Calculated properties

Q: What does HSE03 give for an isolated sheet of 1T-tin(IV) selenide [P$\bar{3}$m1, No. 164] (4-layer)?
A: The valence band maximum below the vacuum level is 6.26 eV.

Q: What does r2SCAN give for a Mo$_{5}$As$_{4}$(110) slab [I4/m, No. 87] (thickness t = 6.8 Å)?
A: The work function is 4.22 eV.

Task: estimate the rev-vdW-DF2 result for a sheet of SnGeBi4Te8 [Cm] (1 layer) (remark: doubtful).
Answer: valence band maximum below the vacuum level 5.33 eV

Task: estimate the HSE06@PBE result for the (100) surface of SiO2 [I41/amd] (5.3 Å film).
Answer: computed minimum direct band gap 6.249 eV
In experiments on bulk SiO2 (P42/mnm), the optical gap is 8.75 eV (single crystal, 290 K, optical absorption threshold).

Q: What does LDA give for a TiNbMo$_{2}$(010) slab [Imm2, No. 44] (thickness t = 6.6 Å)?
A: The electronic DOS in a window of about ±0.2 eV centered on the Fermi energy is 1.326 states/eV per atom.

Q: What does PBEsol give for a HfZr(11$\bar{2}$0) slab [P$\bar{6}$m2, No. 187] (thickness t = 4.8 Å)?
A: The electronic DOS in a window of about ±0.2 eV centered on the Fermi energy is 1.304 states/eV per atom.

Task: estimate the PBEsol result for SrBi2O6 [P-31m].
Answer: density 6.957 g/cc, mean NN distance 2.167 Å, unit-cell edge length a 5.572 Å, c 5.341 Å and mean bond length at the Bi site for 6-fold coordination 2.119 Å
As measured, SrBi2O6 (P-31m) has a = 5.541, c = 5.34 Å (diffraction).

Task: estimate the LDA result for Rb$_{2}$Bi$_{2}$Al$_{2}$O$_{7}$ [P$\bar{3}$m1, No. 164] (remark: doubtful: it includes the strain energy of another functional's geometry).
Answer: formation energy from the elements -2.22 eV per atom

Q: What does HSE06@PBE give for a SiGe(100) slab [Pmna, No. 53] (7.9-Å-thick slab passivated with hydrogen)?
A: The valence band maximum below the vacuum level is 4.96 eV.

Q: What does vdW-DF2 give for F substituting for O in NiO [Fm-3m] (1 in 16) (remark: doubtful: the cells may be in different spin or electronic states, so their differences needn't come from the stated change)?
A: The electronic DOS in a window of about ±0.4 eV centered on the Fermi energy is 0.484 states/eV per atom, the spin polarisation of the electronic states near the Fermi level is -14.24 %, the total spin moment per cell is 28.6 Bohr magnetons and the largest single-site spin moment (m$_{max}$) is 1.482 Bohr magnetons.

Q: What does LDA give for nickel monoaluminide [R$\bar{3}$m, No. 166]?
A: The electronic DOS in a window of about ±0.2 eV centered on the Fermi energy is 0.405 states/eV per atom and the average electron speed at the Fermi level is 6.285 10⁵ m/s.

Task: estimate the optB88-vdW result for a neutral selenium vacancy (next to 3 W) in WMoSe$_{4}$ [P$\bar{6}$m2, No. 187] (24-atom supercell at -1.6% equibiaxial strain parallel to (0001), pure elements as reservoirs).
Answer: formation enthalpy 2.46 eV